Computed values

ZrMoMnOs (I-4m2, tetragonal)
functional: PBE
magnetization M: 0.00 μB per atom

VWO5 (Pmn21), +2.4% biaxial strain in the (001) plane, other dimensions held
functional: LDA
magnetization M: 0.14 μB per atom

elpasolite Rb2NaFeF6
functional: PBE+U
magnetization M: 0.50 μB per atom

CrPCl (P-6m2)
functional: rev-vdW-DF2
magnetization M: 0.78 μB per atom

Rb3HgCr2Ge2 (Pmmn, orthorhombic)
functional: PBE
magnetization M: 1.09 μB per atom

Cr4Bi2O9F2 (C2/m, monoclinic)
functional: PBE+U
magnetization M: 0.59 μB per atom

TiCo (Pm-3m, cubic)
functional: PBEsol
magnetization M: 0.35 μB per atom

RuNi2Cu (R3m, rhombohedral)
functional: PBE+D2
magnetization M: 0.16 μB per atom

PdPtNi2 (Cmmm)
functional: LDA
magnetization M: 0.50 μB per atom

Mo3VTe8 (P-6m2, hexagonal)
functional: r2SCAN
magnetization M: 0.08 μB per atom

Ba2SrV2O8 (R3m)
functional: r2SCAN
magnetization M: 0.00 μB per atom

MnPtGa (P63/mmc), -2.4% biaxial strain in the (0001) plane, other dimensions held
functional: PBE
magnetization M: 1.05 μB per atom
experiment: unstrained MnPtGa (Ni2In type, P63/mmc): saturation moment per atom = 0.8767 μB (powder, 4 K, VSM magnetometry)

Mn6Ni4Zn3 (I-43m, cubic)
functional: PBE
magnetization M: 1.78 μB per atom

GdCr4Si2 (P42/mnm)
functional: PBE+U
magnetization M: 1.02 μB per atom

MnCuAlSn (P4mm, tetragonal), +3.6% biaxial strain in the (001) plane
functional: PBEsol
magnetization M: 0.00 μB per atom

Ni (Im-3m)
functional: PBE
magnetization M: 0.51 μB per atom
experiment: Ni (bcc, Im-3m): saturation moment per atom = 0.52 μB (film, grown on GaAs(100), thickness up to 3.5 nm)

Ni2SeO6 (P42/mnm)
functional: r2SCAN
magnetization M: 0.22 μB per atom

Ta7Mn3B8 (P6/mmm, hexagonal)
functional: PBE
magnetization M: 0.14 μB per atom

WVS4 (R3m, rhombohedral)
functional: PBE
magnetization M: 0.13 μB per atom

Mg4Ir10CoNiB4 (P4/m, tetragonal)
functional: LDA
magnetization M: 0.11 μB per atom

CuF2 (Pbca, orthorhombic), +1% uniaxial strain along [100], other dimensions held
functional: r2SCAN+D3(BJ)
magnetization M: 0.00 μB per atom

CoAgAl2 (P4/mmm, tetragonal), -2.4% biaxial strain in the (001) plane
functional: PBEsol
magnetization M: 0.10 μB per atom

ZrNb2Mo3Co7 (R3m, rhombohedral)
functional: PBEsol
magnetization M: 0.06 μB per atom

Lu5Cr2In4 (Pbam, orthorhombic)
functional: PBE
magnetization M: 0.62 μB per atom

FeAl (Pm-3m, cubic)
functional: PBE
magnetization M: 0.39 μB per atom

Mn2AuAl (Pmmm, orthorhombic), +1.5% biaxial strain in the (001) plane
functional: WC
magnetization M: 1.49 μB per atom

VS2, freestanding sheet, on the lattice of VSe2
functional: PBE
magnetization M: 0.32 μB per atom

Ca2Co2Ga (C2/c, monoclinic)
functional: PBE
magnetization M: 0.25 μB per atom

InTiF4 (P-43m, cubic)
functional: LAK
magnetization M: 0.17 μB per atom

Fe2ScIn3S8 (R-3m, rhombohedral), +1.5% biaxial strain in the (0001) plane
functional: RPBE
magnetization M: 0.57 μB per atom

Co2IrAl (Immm, orthorhombic)
functional: PBEsol
magnetization M: 0.84 μB per atom

VTa2NbO8 (Cmmm)
functional: PBEsol
magnetization M: 0.26 μB per atom